Calculated properties

Experiment gives unstrained Ba2LaSbO6 (R-3) a static permittivity of 15.8 (polycrystal, resonant modes of a filled microwave cavity). Within r2SCAN meta-GGA, Ba2LaSbO6 (C2/m) (on the lattice of Ba2LaBiO6) is found to have a static dielectric constant of 31.
In2AlSb3 (C2221, no. 20) was studied in DFT (PBEsol), where its lowest optical phonon at the zone centre (negative if imaginary) equals 37.16 cm⁻¹, its mean lattice thermal conductivity at 300 K equals 8.869 W/(m K) and its mean lattice thermal conductivity at 300 K with a single isotope of each element equals 8.902 W/(m K).
BeHg3Te4 (P-43m, no. 215) was studied in r2SCAN+SOC, where its calculated band gap equals 0.2 eV.
MgPbCdSnTe4 (P2/m) was studied in SevenNet-0 (machine-learned potential), where its transverse speed of sound in a polycrystal equals 1.652 km/s and its elastic Debye temperature equals 175.7 K.